Computed values

compound; symmetry; case; method; remark; result; measured
InScAl₂O₆; #14; (010) slab, 10.3 Å thick film; LDA; -; calculated E_g (direct) 1.641 eV; -
Ga₂AlNP₂; #156; -; PBE+D3(BJ); -; calculated band gap 0.0 eV; -
four-layer hexagonal BaRuO₃; -; neutral Ba-site vacancy (site 1 of 2), relative to the pure elements, supercell of 40 atoms; PET-OMat-S (machine-learned potential); -; defect formation enthalpy ΔH_f 5.2 eV; -
GaAl₃As₃Bi; #160; neutral Al-site vacancy (next to 1 As and 3 Bi), supercell size: 32 atoms; PBEsol; doubtful; total spin moment per cell 1.028 μB; -
TaNbMo₂Al₁₂; #47; vanadium substituting for Mo, on 1 of 4 sublattice sites; r²SCAN; -; substitution energy -0.3 eV; -
Sb₄Se₃Te₃; -; Bi substituting for Te (site 2 of 3) in a sheet, 16.7% Bi substitution; PBE+D3; -; "calculated widest band gap in the vicinity of the Fermi level 0.416 eV; calculated occupied-unoccupied gap 0.000 eV"; -
CuO; #131; (101) slab, 5.1 Å thick film; PBE; -; E_surf 0.5 J m⁻²; -
wurtzite LiCl; -; (101̄0) slab, 6.8 Å thick film; HSE06; -; calculated band gap 7.1 eV; bulk LiCl (Fm-3m): optical gap = 8.6 eV (lowest absorption peak)
Al2InGa3As4N2; Cm; -; PBEsol; -; bulk elastic modulus 92 GPa; -
Si2GeSn; P3m1; (11-20) surface, 4.1 Å film, hydrogen-capped; PBEsol; -; IP 5.5 eV; -
CoCu; #187; (112̄0) slab, 8.6 Å thick film; optB86b-vdW; -; "density of states within about 0.2 eV of the Fermi energy 1.081 states/eV per atom; maximum local spin moment 1.741 μB"; -
BiSbSeTe₂; #12; 2D slab, 2-layer stack; MACE-MPA-0+D3(BJ) (machine-learned potential); -; energy of cleavage 0.4 J m⁻²; -
GeSi₄C₅; #119; neutral C self-interstitial, supercell size: 50 atoms; PBE; doubtful: the moment doesn't fit the electron count, so bands are partly filled on this k-mesh; "total spin moment per cell 1.871 μB; maximum local spin moment 0.219 μB"; -
HfGeZrTiO₈; #6; -; r²SCAN; -; calculated band gap 2.4 eV; -
Sr2SeS; P4/nmm; Sb substituting for Se (site 2 of 2), 25% Sb; WC; doubtful; calculated widest band gap in the vicinity of the Fermi level 0.670 eV; -
TaNbCN; P3m1; -; PBEsol; -; "a 2.978 Å; lattice constant c 5.702 Å"; -
SnSi₄C₅; #156; N substituting for C (site 4 of 5), on 1 of 15 sublattice sites; PBE; -; "a 3.182 Å; lattice constant c 13.24 Å; ⟨d_NN⟩ (dopant site, 3-fold coordination) 1.901 Å; volume change per atom 0.011 %"; -
FePd; #166; -; MACE-MPA-0 (machine-learned potential); -; single-crystal elastic constant C44 54.04 GPa; -
Sr₃Ca₅; #139; -; PBEsol; doubtful: it includes the strain energy of another functional's geometry; mixing energy relative to Sr and Ca in the Fm3̄m structure 18.35 meV per atom; -
Ta2AsP; Pc; -; HSE06+D3(BJ)-ATM; doubtful: it includes the strain energy of another functional's geometry; enthalpy of mixing ΔH_mix from the I41md end members TaAs and TaP 19.43 meV per atom; -
NiTeSe; #156; (112̄0) slab, 7.4 Å thick film; LDA; doubtful: it includes the strain energy of another functional's geometry; E_surf 1.0 J m⁻²; -
Mn₂Fe₂Co; #12; (100) slab, 11.5 Å thick film; r²SCAN; doubtful: it includes the strain energy of another functional's geometry; E_surf 1.9 J m⁻²; -
InVO₄-V; -; -; PBE; -; "a 4.776 Å; lattice parameter b 5.720 Å; lattice constant c 4.983 Å"; -
Hf₂TaC₃; #164; (101̄0) slab, 5.6 Å thick film; r²SCAN; doubtful: it includes the strain energy of another functional's geometry; E_surf 3.8 J m⁻²; -
C49 HfSi2; Cmcm; (100) surface, 3.7 Å film; r²SCAN; -; density of states within about 0.2 eV of the Fermi energy 0.619 states/eV per atom; -
TaNb₃; #225; (110) slab, 9.4 Å thick film; PBEsol; -; workfunction 4.7 eV; -
CsLaAsCl; #160; Se substituting for Cl, on 1 of 7 sublattice sites; PBEsol; doubtful; "total spin moment per cell 0.210 μB; maximum local spin moment 0.018 μB"; -
ZrTiO4; I-4m2; neutral Zr-on-Ti antisite, under -1% of biaxial strain in the (001) plane, 30-atom cell, from the pure elements; MACE-MPA-0 (machine-learned potential); -; defect formation enthalpy ΔH_f -0.8 eV; -
Mn3Ir; -; (0001) film, about 8 Å thick; r²SCAN; -; workfunction 5.0 eV; -
Y₂TaNbO₈; #21; -; PBE; doubtful: it includes the strain energy of another functional's geometry; E_f -3.1 eV/atom; -
Al₁₂As₉SbP₂; #6; -; PET-MAD-S 1.6 (machine-learned potential); -; "G_H 39.79 GPa; E_Hill 99.75 GPa; ω_max(Γ) of the simulation cell 404.1 cm^-1; enthalpy of mixing ΔH_mix from the Pmm2 end members Al₄As₃Sb and Al₄As₃P 5.552 meV per atom"; -
Al4As3P; P-43m; -; GW (G0W0 from PBE); -; calculated band gap 1.9 eV; -